First-principles data

HfMoN2 (P-6m2) by r²SCAN → lowest optical phonon at the zone centre (negative if imaginary) 97.47 cm⁻¹
rocksalt titanium monocarbide, biaxially strained by +1.6% in the (001) plane by PET-OMat-S (machine-learned potential) → volume 10 Å³ per atom [experiment: unstrained TiC (Fm-3m): volume = 10.13 Å³/atom (diffraction)]